First-principles data

Crystal; Space group; Case; Theory; Remark; Calculated band gap Eg [eV]; experiment
Ta4Co; I4/m; -; GGA-PBEsol; doubtful: it relaxed to a cell whose proportions differ from the given one's by over 8%; 0.00; -
Bi2CaHg2Na2; R-3m; +1% biaxial strain in the (0001) plane; HSE; -; 0.00; -
Ti2PtNiSi2; R3m; -1.2% uniaxial strain along [11-20]; r²SCAN; -; 0.94; -
GaIn7Se4S4; P3m1; at 2 GPa; HSE06+D3; -; 1.41; -
BP; P63/mmc; -0.75% biaxial strain in the (0001) plane; HSE; -; 1.14; unstrained BP (F-43m): band gap 2.0 eV (300 K)
NiAuAg3In; P-6m2; -; HSE; -; 0.00; -
C2H4N2S2; P21/c; at 4 GPa; evGW@r2SCAN; -; 4.23; -
Al3Ni; P63/mmc; -; HSE; -; 0.00; Al3Ni (Pnma): band gap 0 eV (metallic, no gap)
Zn2HgS2Te; Cm; on the lattice of Cd2HgS2Te; HSE; -; 0.99; -
Ruddlesden–Popper Ru2Sr3O7; I4/mmm; +1.8% shear strain between [110] and [001]; HSE; -; 0.00; -
Sn2Pb2SeS3; Cmmm; +1% uniaxial strain along [001]; LDA (VWN); -; 0.00; -
FePd5Sb; P4/mmm; -0.75% uniaxial strain along [110]; HSE; -; 0.00; -